When Co4AgSb12 (Im-3) is calculated with DFT-LDA, the volume is 21.0 Å³ per atom.
We ran r2SCAN meta-GGA on VOsIrZn (P4/nmm) and found that its volume is 13.5 Å³ per atom.
We ran r2SCAN+rVV10 on Li4BaSb2 (R-3m) and found that its volume is 24.6 Å³ per atom.
We ran r2SCAN meta-GGA on LuTa2C3 (C2/m) and found that its volume is 11.9 Å³ per atom.
We ran r2SCAN+rVV10 on SrCu2SiSe4 (P3_121) and found that its volume is 22.9 Å³ per atom.
We ran r2SCAN meta-GGA on Mg5Rh2Pd (P4mm) and found that its volume is 16.5 Å³ per atom.
When Cs2ZnTiS4 (Fddd) is calculated with r2SCAN meta-GGA, the volume is 31.4 Å³ per atom.
When GaCrSe3 (R3m) is calculated with r2SCAN+rVV10, the volume is 22.3 Å³ per atom. When GaCrSe3 (Pnma) is measured, the volume is 23.41 Å³/atom (diffraction).
When Na2PdPtIn (Cc) is calculated with r2SCAN+rVV10, the volume is 21.6 Å³ per atom.
We ran r2SCAN meta-GGA on Hf6Hg4C5 (C2/m) and found that its volume is 16.5 Å³ per atom.
We ran r2SCAN meta-GGA on Hf6Pd8Al3Sn3 (P-4m2) and found that its volume is 18.9 Å³ per atom.
We ran r2SCAN meta-GGA on LiAlC (Fddd) (no spin) and found that its volume is 10.3 Å³ per atom.